First-principles data

[SOGGA] ScGe₂TaO₈ (space group I-4, tetragonal), W_Ta defect, 1 of 4 replaced: net spin moment of the cell = 0.998 μB, largest spin moment on one atom = 0.739 μB
[PET-OMat-S (machine-learned potential)] Sc₂IrCoGa₄ (space group Amm2, orthorhombic), (010) facet, 6.1-Å-thick slab: surface energy = 1.44 J/m2
[PBEsol] SrLa₃Al₈ (space group P3m1, trigonal), Ga_Al defect (site 1 of 4), 1 of 24 replaced: density of states within about 0.4 eV of the Fermi level = 0.604 states/eV per atom
[SOGGA] Cs₂UBr₆ (space group Fm-3m, cubic), V_Cs[0] defect, 36-atom cell, chemical potentials of the pure elements (remark: doubtful: it includes the strain energy of another functional's geometry): formation energy = 2.39 eV
[r2SCAN] L12 USn₃ (remark: not the ground state; doubtful: it includes the strain energy of another functional's geometry): formation energy = -0.18 eV/atom; vs experiment: formation enthalpy = -96.6 kJ/mol (298 K)
[sX-LDA] double perovskite Ba₂NiOsO₆: largest spin moment on one atom = 1.825 μB; vs experiment: ordered moment = 2.13 μB (for Ni, 5 K, neutron powder diffraction in 45 kOe)
[r2SCAN] HfRuRhIn (space group F-43m, cubic), Ru_Hf[0] defect, periodic cell with 32 atoms: mean outward shift of the defect site's first shell of neighbours = -0.029 Å, largest shift of a host atom = 0.074 Å
[TASK] VS (space group P-6m2), Ti substituting for V, 1 in 18: density of states within about 0.4 eV of the Fermi level = 0.669 states/eV per atom
[PBEsol] Ba3SiO5 (space group I4/mcm), Rh substituting for Si, 1 in 4: substitution energy = 9.04 eV
[HSE06] LaBiTe (space group Pnma, orthorhombic), Bi_Te[0] defect, 24-atom cell, chemical potentials of the pure elements (remark: doubtful: it includes the strain energy of another functional's geometry): formation energy = 1.86 eV
[HSE06] K₂GeI₄ (space group Fmmm, orthorhombic): calculated band gap = 1.42 eV
[LDA] rock-salt ScS (space group Fm-3m): density of states within about 0.4 eV of the Fermi level = 0.558 states/eV per atom
[PBEsol+DMFT] W₂Mo₄C₅Si (space group P3m1, trigonal), W-site vanadium (6-fold site), 16.7% V doping: largest lasting moment of a d shell in the paramagnet = 0.087 μB, largest instantaneous moment of a d shell = 1.744 μB
[r2SCAN] CsCdZn3As3 (space group Pmm2), neutral As vacancy (next to 2 Cd and 2 Zn), 32-atom cell: mean outward shift of the defect site's first shell of neighbours = -0.204 Å, largest shift of a host atom = 0.623 Å
[HSE06] β-Cr₂N (space group P-31m, trigonal): density of states within about 0.4 eV of the Fermi level = 0.617 states/eV per atom
[SOGGA] CsLi₂BiBr₆ (space group R-3, rhombohedral), Ni_Li defect, 1 of 6 replaced (remark: doubtful: it includes the strain energy of another functional's geometry): substitution energy = 3.84 eV
[vdW-DF] Li₆S₂Se (space group I4/mmm, tetragonal), (101) facet, 7.9-Å-thick slab: ionization energy = 5.13 eV
[r2SCAN] Cu₂HgGeSe₃Te (space group Amm2, orthorhombic): volume = 24.6 Å³/atom
[OFR2] ZrIrAs (space group P-62m, hexagonal): density of states within about 0.2 eV of the Fermi level = 0.667 states/eV per atom
[HISS] Tl₂Cu₂SnSe₄ (space group Fmm2, orthorhombic), (110) facet, 12.0-Å-thick slab: ionization energy = 6.13 eV
[r2SCAN] GdRhSi (space group Pnma, orthorhombic): net magnetic moment = 2.41 μB/atom
[r2SCAN+D3(BJ)-ATM] Mg₃IrO₆ (space group R-3, rhombohedral), Pt_Ir defect (site 2 of 2), 1 of 4 replaced (remark: not the ground state): net spin moment of the cell = 7 μB, largest spin moment on one atom = 1.335 μB
[HSE12s] Fe₅Pt₆Ni (space group Cmmm, orthorhombic), V_Fe[0] defect (site 2 of 3), periodic cell with 36 atoms: density of states within about 0.4 eV of the Fermi level = 0.248 states/eV per atom, spin polarisation near the Fermi level = -20.35 %, net spin moment of the cell = 60 μB, largest spin moment on one atom = 3.887 μB
[r2SCAN+rVV10] Mg₃CdSe₄ (space group P-43m, cubic), P_Se defect, 1 of 16 replaced: substitution energy = 3.18 eV